InGeTe<sub>2</sub> (#166), (0001) plane strained biaxially by +3%; rev-vdW-DF2 (remark: without LO-TO splitting); highest phonon wavenumber at q = 0 (without LO–TO splitting) 135 cm-1
RbTaF<sub>6</sub> (#225); r²SCAN (remark: without LO-TO splitting); highest phonon wavenumber at q = 0 (without LO–TO splitting) 693 cm-1
NiWO<sub>4</sub> (#13), (010) plane strained biaxially by -0.75%; MACE-MPA-0 (machine-learned potential) (remark: not the ground state; without LO-TO splitting); highest phonon wavenumber at q = 0 (without LO–TO splitting) 844 cm-1; vs observed: unstrained NiWO4 (monoclinic wolframite, P2/c): highest zone-centre phonon = 892 cm⁻¹ (single crystal, 300 K, polarized Raman scattering)
Nb3Se (Pm-3n); HSE03 (remark: without LO-TO splitting); highest phonon wavenumber at q = 0 (without LO–TO splitting) 292 cm-1
SrPdO<sub>3</sub> (#182); GGA-PBEsol (remark: without LO-TO splitting); highest phonon wavenumber at q = 0 (without LO–TO splitting) 609 cm-1
KRbO (#129); HSE (remark: without LO-TO splitting); highest phonon wavenumber at q = 0 (without LO–TO splitting) 351 cm-1
TaPd<sub>2</sub> (#71); GGA-PBEsol (remark: without LO-TO splitting); highest phonon wavenumber at q = 0 (without LO–TO splitting) 208 cm-1
MnAg2AuS4 (I-42m), -0.5% biaxial strain in the (001) plane; r²SCAN (remark: without LO-TO splitting); highest phonon wavenumber at q = 0 (without LO–TO splitting) 358 cm-1
GaAl<sub>2</sub>P<sub>3</sub> (#156); GGA-PBEsol (remark: without LO-TO splitting); highest phonon wavenumber at q = 0 (without LO–TO splitting) 441 cm-1
LiMgLaPd<sub>2</sub> (#119), +1.6% uniaxial deformation along [100], cell otherwise fixed; r²SCAN (remark: without LO-TO splitting); highest phonon wavenumber at q = 0 (without LO–TO splitting) 371 cm-1
GaB<sub>2</sub>NAs<sub>2</sub> (#156); GGA-PBEsol (remark: without LO-TO splitting); highest phonon wavenumber at q = 0 (without LO–TO splitting) 911 cm-1
Sc<sub>2</sub>ZrN<sub>3</sub> (#139); r²SCAN (remark: without LO-TO splitting); highest phonon wavenumber at q = 0 (without LO–TO splitting) 585 cm-1